Simulation summary

1. Th2SrI6 (space group C2/m, No. 12): r2SCAN+rVV10 volume 39.8 Å³ per atom
2. NO2Br (space group Cmc2_1, No. 36): r2SCAN+rVV10 density ρ 2.61 g/cc, decomposition energy (negative if stable) 88 meV atom⁻¹, crystal binding energy relative to isolated atoms 3.08 eV per atom
3. PbRb4Br6 (space group R-3c, No. 167): r2SCAN+rVV10 calculated band gap 4.27 eV
4. CrLiSe2 (space group I4_1/amd, No. 141): GGA-PBE heat of formation -0.72 eV per atom
5. TcTiMn2O6 (space group R3, No. 146), transition: Curie: r2SCAN+U fit to orders, Monte Carlo Curie temperature from energy mapping 358 K
6. NaFeF3 (space group P-1): r2SCAN+U net spin moment 0.80 Bohr magnetons per atom
7. Ti5Ga2N3 (space group R-3m, No. 166): r2SCAN meta-GGA net spin moment 0.00 Bohr magnetons per atom
8. MoVF6 (space group Fm-3m, No. 225): r2SCAN meta-GGA volume 15.7 Å³ per atom
9. InBeI4 (space group P222, No. 16): r2SCAN+rVV10 net spin moment 0.00 Bohr magnetons per atom
10. Au3In (space group Pmmn), no spin: GGA-PBE bulk elastic modulus 111 GPa
11. Gadox (GOS): r2SCAN+rVV10 heat of formation -3.48 eV per atom [expt.: formation enthalpy = -1744 kJ/mol (powder, average of compiled experimental values)]
12. IrNbSi (space group Pnma, No. 62): r2SCAN meta-GGA shear modulus G 133.6 GPa, Young's modulus E 343 GPa
13. rhombohedral double perovskite OsCrSr2O6: r2SCAN meta-GGA net spin moment 0.00 Bohr magnetons per atom [expt.: saturation moment per atom = 0.022 μB (polycrystal, 4.5 K, vibrating-sample magnetometry up to 35 T)]
14. VTiAgS4 (space group Imma, No. 74): r2SCAN meta-GGA highest magnetic moment on any atom 1.67 μ_B, saturation magnetisation μ_0M_s 0.00 T, energy advantage of parallel spin alignment over the best alternative arrangement -12 meV per magnetic atom
15. Fe3B2 (space group Immm): r2SCAN meta-GGA calculated band gap 0.00 eV
16. Ni2Ag3Li2F10 (space group I4/mmm, No. 139): r2SCAN+U highest magnetic moment on any atom 1.71 μ_B, saturation magnetisation μ_0M_s 0.00 T, energy advantage of parallel spin alignment over the best alternative arrangement -64 meV per magnetic atom
17. RhRb3H4 (space group I4/mmm, No. 139): r2SCAN meta-GGA heat of formation -0.29 eV per atom
18. BeB2O3F2 (space group R3): r2SCAN meta-GGA volume 8.3 Å³ per atom
19. AlNaSeCl2 (space group Ima2, No. 46): G₀W₀@r2SCAN calculated direct–fundamental quasiparticle gap difference (G₀W₀, electron–hole interaction neglected) 0.02 eV
20. CrMnTe2Cl (space group Pnma, No. 62): r2SCAN+rVV10 volume 24.5 Å³ per atom
21. ScGeSe3 (space group R-3, No. 148): r2SCAN+rVV10 volume 24.8 Å³ per atom
22. CrCs2Br4 (space group P4/mmm, No. 123): r2SCAN+U+rVV10 net spin moment 0.00 Bohr magnetons per atom
23. Hf3Zr2Sn3B (space group P63/mcm): r2SCAN meta-GGA net spin moment 0.00 Bohr magnetons per atom
24. Sc3Bi (space group Pm-3m): r2SCAN meta-GGA net spin moment 0.86 Bohr magnetons per atom